1. LaMg2PN4 [I-42m]: HSE06 volume 12.2 Å³/atom
2. Ca3Cd7(OH)10Cl10 [P2/m]: HSE06+D3 computed band gap 2.64 eV
3. VNi [P4/mmm]: r2SCAN volume 11.6 Å³/atom
4. MgZn2Te3 [I-4m2, #119]: DD-RSH-CAM with spin-orbit coupling computed excess of the least direct gap over the band gap by DD-RSH-CAM 0.00 eV
5. Li5Mg2N3 [R3m, #160]: r2SCAN magnetic moment 0.00 μB/atom
6. GaAlSb2 [I-42d, #122]: HSE06 computed band gap 1.43 eV
7. Pt6InGa5 [P6/mmm]: r2SCAN density 12.58 g/cm³, energy above competing phases 91 meV/atom, cohesive energy 4.83 eV/atom, states at Fermi level 0.26 per eV per atom
8. AgHgSI [P212121, #19]: r2SCAN+rVV10 shear modulus 7 GPa, Young's modulus 20 GPa
9. Pt2Ag2Hg [I4/mmm, #139], spin polarization neglected: r2SCAN shear modulus 39.4 GPa, Young's modulus 109 GPa
10. Sc2Te3 [Fddd, #70]: r2SCAN volume 30.4 Å³/atom [measured: volume = 29.41 Å³/atom (298 K, diffraction)]
11. Ba3Ge2Si2Te [P21/m]: r2SCAN+rVV10 volume 34.0 Å³/atom
12. LiCuSi2B12 [P-1, #2]: r2SCAN magnetic moment 0.00 μB/atom
13. PbMnF8 [C2/m, #12]: r2SCAN+rVV10 magnetic moment 0.00 μB/atom
14. Ba7Ca16HgBr48 [Cm, #8]: r2SCAN0 computed band gap 4.26 eV
15. BiSb3O6 [P-1, #2]: HSE06 computed least direct gap 3.19 eV
16. FeB-type YCu: r2SCAN density 5.89 g/cm³, energy above competing phases -39 meV/atom, cohesive energy 4.25 eV/atom, states at Fermi level 0.62 per eV per atom
17. MgNb2O4 [Pnnm]: r2SCAN magnetic moment 0.00 μB/atom
18. Cu4Al3 [R-3, #148]: r2SCAN formation energy -0.21 eV/atom
19. MgCo8CdB8 [Pmmn, #59]: r2SCAN largest atomic moment 0.96 μB, magnetisation 0.00 T, size of the spin polarisation at Fermi level 0.00 %, lead of parallel spins over the best other order -20 meV per magnetic atom
20. Sr3GaSb3 [P21/c, #14]: r2SCAN+rVV10 bulk modulus 39 GPa [measured: bulk modulus = 39.4 GPa (polycrystal, 98% dense, 300 K, ultrasonic sound velocities)]
21. CsNbSe2 [P63/mmc]: r2SCAN+rVV10 volume 25.1 Å³/atom
22. HfTaB3 [Cmcm, #63]: r2SCAN magnetic moment 0.00 μB/atom
23. Cs6Ta3Ni3Zn4As10 [P-4m2, #115]: r2SCAN+rVV10 formation energy -0.53 eV/atom
24. BaSnF6 [R-3, #148]: HSE06 computed least direct gap 7.84 eV
25. C4N4S3(1 1 1) surface [Pbcn, #60]: r2SCAN+rVV10 surface energy 0.17 J/m2
26. RuSbS [Pbca, #61]: r2SCAN+rVV10 density 7.79 g/cm³, energy above competing phases 9 meV/atom, cohesive energy 4.73 eV/atom [measured: RuSbS (arsenopyrite type, P21/c): density = 7.76 g/cm³ (298 K, X-ray density)]
27. Hf2CN(10-14) surface [R-3m, #166]: r2SCAN adsorption energy of whole CH4 in r2SCAN -0.13 eV
28. Ge5Nb12SiTe24 [P-1, #2]: HSE06 computed band gap 0.22 eV
29. TiV4O12 [P213, #198]: r2SCAN+U density 2.76 g/cm³, energy above competing phases 40 meV/atom
30. EuSbO4 [P21/c, #14]: r2SCAN shear modulus 67 GPa, Young's modulus 175 GPa
31. NaHg2InS4 [I-4, #82]: r2SCAN+rVV10 computed least direct gap 1.07 eV
32. Zr2AuGa [Amm2, #38]: r2SCAN shear modulus 44 GPa, Young's modulus 118 GPa